DFT results

crystal & symmetry & system & method & remark & result & lab value \\
\hline
rhombohedral ordered Mg$_{0.5}$Zn$_{0.5}$O & No. 166 & - & PET-OMAD-S (machine-learned potential) & - & min. optical phonon freq. at Γ (imag. as negative) 174.3 1/cm & - \\
rhombohedral CoPd & No. 166 & +2% uniaxial strain along [0001], other dimensions held & MEAM (force field) & - & strain-induced change in total energy 8.512 meV per atom; σ (uniaxial, tension positive) 10.03 GPa & - \\
trigonal LiScS$_{2}$ & No. 156 & +1% biaxial strain in the (0001) plane & SevenNet-0+D3(BJ) (machine-learned potential) & - & strain-induced change in total energy 0.735 meV per atom; mean in-plane normal stress in the tension-positive convention 0.545 GPa & - \\
Al5GaN6 & P4/mmm & - & DFT (r2SCAN) & - & cell volume per atom 8.4 Å^3/atom & - \\
MnPtSb & P42/mmc & - & DFT (PBEsol) & - & cell volume per atom 19.8 Å^3/atom & MnPtSb (F-43m): volume = 19.96 Å³/atom (diffraction) \\
Pb2HfRuO6 & P4/mmm & - & DFT (r2SCAN) & doubtful & largest atomic spin magnetic moment 1.117 Bohr magnetons & - \\
half-Heusler LiZnP & - & - & DFT (PBE) & without LO-TO splitting & highest optical phonon frequency at Γ 361 1/cm & highest zone-centre phonon = 363 cm⁻¹ (Raman scattering) \\
ScPb2BiO6 & Imm2 & - & SevenNet-0 (machine-learned potential) & - & cell volume per atom 15.1 Å^3/atom & - \\